[r²SCAN] ScTi4Al8 [C2/m]: crystallographic density Dx = 3.47 g/cm^3, ΔE vs. competing phases = 134 meV/atom, atomization energy per atom = 4.30 eV/atom, density of states at the Fermi level = 0.46 per eV per atom
[r²SCAN] AgCrS2 [Fd-3m]: crystallographic density Dx = 5.38 g/cm^3, ΔE vs. competing phases = 87 meV/atom, atomization energy per atom = 3.72 eV/atom
[r²SCAN] UFe2Si2 [I4/mmm], no spin: G = 113 GPa, E = 284 GPa
[r2SCAN+rVV10] K2AgZnF6 [I4/m]: atomic volume = 14.4 Å3/atom
[r2SCAN+U] CsMnF4 [P4/mbm]: net spin moment = 0.00 μ_B/atom
[r2SCAN+rVV10] MoS2 [R-3m]: crystallographic density Dx = 4.67 g/cm^3, ΔE vs. competing phases = 15 meV/atom, atomization energy per atom = 5.03 eV/atom [observed: MoS2 (P63/mmc): cohesive energy = 5.13 eV per atom (heats of formation); MoS2 (molybdenite, P63/mmc): density = 4.9 g/cm³]
[r²SCAN] Ni2BH [I4/mcm]: net spin moment = 0.00 μ_B/atom
[r²SCAN] double perovskite Ba2ScTaO6 [Fm-3m]: energy required to liberate one O2 molecule = 11.17 eV per molecule, first-stage gravimetric O2 release capacity = 8.0 %
[HSE] γ-MnS: calculated energy band gap = 3.88 eV
[r2SCAN+U] CoO [C2221]: crystallographic density Dx = 6.42 g/cm^3, ΔE vs. competing phases = 34 meV/atom [observed: CoO (Fm-3m): density = 6.47 g/cm³ (293 K)]
[r2SCANh] LiLu2TaO6 [R3]: calculated energy band gap = 6.06 eV
[GGA-PBE] KNaSiF6 [F-43m]: net spin moment = 0.00 μ_B/atom
[HSE] CuAu-ordered CuAlSe2 [P-4m2]: atomic volume = 21.9 Å3/atom [observed: CuAlSe2 (I-42d): volume = 21.54 Å³/atom (diffraction)]
[r²SCAN] Mg2Ag5Ga3 [I4/m]: crystallographic density Dx = 7.75 g/cm^3, ΔE vs. competing phases = 39 meV/atom, atomization energy per atom = 2.69 eV/atom, density of states at the Fermi level = 0.27 per eV per atom
[r2SCAN+rVV10] Ba2VWO6 [Fm-3m]: saturation magnetization = 0.00 T
[DD-r2SCANH] ScHS [P63/mmc]: calculated energy band gap = 1.84 eV
[r2SCAN+rVV10] AgBaLaTe3 [Cmcm]: B0 = 37 GPa
[r2SCAN+rVV10] Cs2AlCl5 [C2/m]: net spin moment = 0.00 μ_B/atom
[r2SCAN+U+V] CsMnCl4 [R-3], element: Mn: average U value from linear response theory with r²SCAN = 6.01 eV, average metal–ligand intersite Hubbard V from linear response (r2SCAN) = 0.36 eV
[r²SCAN] Li6NiN3 [Cmcm]: E_f = -0.31 eV/atom
[HSE] Sc3Cl4 [P21/m]: calculated energy band gap = 0.40 eV
[r²SCAN] Na2CoSe2 [Ibam]: calculated smallest valence-to-conduction band separation at the same k-point = 1.45 eV
[r²SCAN] MnNi3N [Pm-3m]: E_f = -0.14 eV/atom
[GGA-PBE] Cu2WO4 [I41/amd]: crystallographic density Dx = 5.49 g/cm^3, ΔE vs. competing phases = 66 meV/atom, atomization energy per atom = 5.33 eV/atom
[r²SCAN] Cu3Mg2O6 [C2/m]: net spin moment = 0.00 μ_B/atom
[r2SCAN+rVV10] TlNi2Se2 [I4/mmm], no spin: crystallographic density Dx = 8.15 g/cm^3, atomization energy per atom = 3.81 eV/atom, density of states at the Fermi level = 0.888 per eV per atom
[r2SCAN+rVV10] marcasite-type RuTe2 [Pnnm]: atomic volume = 22.9 Å3/atom [observed: volume = 22.66 Å³/atom (diffraction)]
[r²SCAN] HfTaCo2 [Fm-3m]: atomic volume = 15.1 Å3/atom
[r²SCAN] Ca2BiO4 [Pbam]: E_f = -2.33 eV/atom
[r2SCAN+U+rVV10] Rb2CuMnBr6 [P4/mnc]: largest atom-resolved magnetic moment = 4.40 Bohr magnetons, saturation magnetization = 0.16 T, magnetic energy difference ΔE = E_other − EFM (lowest-energy other order) = 3 meV per magnetic atom
[r2SCAN+D3] K4HgP2 [R-3m]: net spin moment = 0.00 μ_B/atom
[r2SCAN+rVV10] KN3 [P4/mmm]: calculated energy band gap = 4.02 eV